Computed values

Compound, Space group, measured, Method, Volume [Å^3/atom]
cubic ReSTe, No. 216, volume = 21.19 Å³/atom (diffraction), r2SCAN meta-GGA, 22